Computed values

Task: estimate the PET-OMat-S (machine-learned potential) result for Co3GeNiSi3 (R3).
Answer: ΔE_f -0.46 eV per atom

Q: What does r2SCAN meta-GGA give for MgNbRuIr (F-43m)?
A: The ΔE_f is -0.56 eV per atom.

Task: estimate the PET-OMat-S (machine-learned potential) result for AgLi (R-3m).
Answer: ΔE_f -0.16 eV per atom

Task: estimate the HSE06 hybrid DFT result for In2GaN3 (P3m1).
Answer: ΔE_f -0.06 eV per atom

Task: estimate the DFT (PBEsol) result for BaLaZr2O5 (P4/mmm).
Answer: ΔE_f -3.08 eV per atom

Task: estimate the r2SCAN meta-GGA result for HfIn3N4 (Pm-3m).
Answer: ΔE_f -0.31 eV per atom

Q: What does WC give for SiSn2 (P3m1)?
A: The ΔE_f is 0.13 eV per atom.

Task: estimate the HSE06 hybrid DFT result for Bi5Ga3In2 (I-4m2).
Answer: ΔE_f -0.04 eV per atom

Q: What does r2SCAN meta-GGA give for HfN6Nb3Ta2 (P-6m2)?
A: The ΔE_f is -1.37 eV per atom.

Q: What does HSE06 hybrid DFT give for CGe3Si3Sn (Pm)?
A: The ΔE_f is 0.36 eV per atom.

Q: What does DFT (PBEsol) give for Au2BInS4 (I-4)?
A: The ΔE_f is -0.23 eV per atom.

Task: estimate the WC result for AsLiO4Zn (I-4) (remark: doubtful: it includes the strain energy of another functional's geometry).
Answer: ΔE_f -1.54 eV per atom

Q: What does DFT-LDA give for Al2CdPd9 (P-3m1)?
A: The ΔE_f is -0.50 eV per atom.

Q: What does PET-OMAD-S (machine-learned potential) give for CuGePTe (R3m)?
A: The ΔE_f is 0.01 eV per atom.

Q: What does BEEF-vdW give for Au4Al3 (I4/mmm)?
A: The ΔE_f is -0.29 eV per atom.

Task: estimate the WC result for Ba2SeH2 (I4/mmm).
Answer: ΔE_f -1.11 eV per atom

Q: What does r2SCAN+D3(BJ) give for CaMgO6ScW (Cm)?
A: The ΔE_f is -2.97 eV per atom.

Task: estimate the optB88-vdW result for Ag3AuNb (Cm) (remark: doubtful: it includes the strain energy of another functional's geometry).
Answer: ΔE_f 0.19 eV per atom

Task: estimate the MS-B86bl result for Nb2V2CN3 (Pm) (remark: doubtful: it includes the strain energy of another functional's geometry).
Answer: ΔE_f -0.77 eV per atom

Q: What does DFT (PBEsol) give for AlLa2Si (Amm2)?
A: The ΔE_f is -0.58 eV per atom.

Task: estimate the r2SCAN+SOC result for GeTi7 (Pm-3).
Answer: ΔE_f -0.16 eV per atom

Task: estimate the r2SCAN+D3(BJ) result for GaScTe3 (Cmc2_1).
Answer: ΔE_f -0.91 eV per atom

Q: What does r2SCAN+D3(BJ)-ATM+SOC give for Ag2Rh3Sb (P-3m1)?
A: The ΔE_f is -0.07 eV per atom.

In experiments on Pt2V (Immm), the formation enthalpy is -111.6 kJ/mol (direct synthesis calorimetry at 1473 K).
Q: What does r2SCAN meta-GGA give for Pt2V (Cmcm)?
A: The ΔE_f is -0.54 eV per atom.

Q: What does AM05 give for PdSb2Zn (P-3m1)?
A: The ΔE_f is -0.26 eV per atom.

Q: What does RPA@r2SCAN give for CaMgSe2 (R3m)?
A: The ΔE_f is -1.80 eV per atom.

Task: estimate the PET-OMAD-S (machine-learned potential) result for MoV (P4/nmm) (m/n superlattice, m = 2, n = 2).
Answer: ΔE_f -0.10 eV per atom

Task: estimate the DFT (PBEsol) result for Hf3MnO (Pm-3m).
Answer: ΔE_f -0.94 eV per atom

Task: estimate the r2SCAN meta-GGA result for C2Ga2HfSc3 (P3m1).
Answer: ΔE_f -0.73 eV per atom

Q: What does BLYP give for Ge2HfW2Zr (I4mm) (remark: doubtful: it includes the strain energy of another functional's geometry)?
A: The ΔE_f is -0.29 eV per atom.

Q: What does r2SCAN meta-GGA give for La3P2Te (Immm)?
A: The ΔE_f is -1.86 eV per atom.

Q: What does r2SCAN+D3(BJ) give for Hf3Pd2Zn (P4mm)?
A: The ΔE_f is -0.51 eV per atom.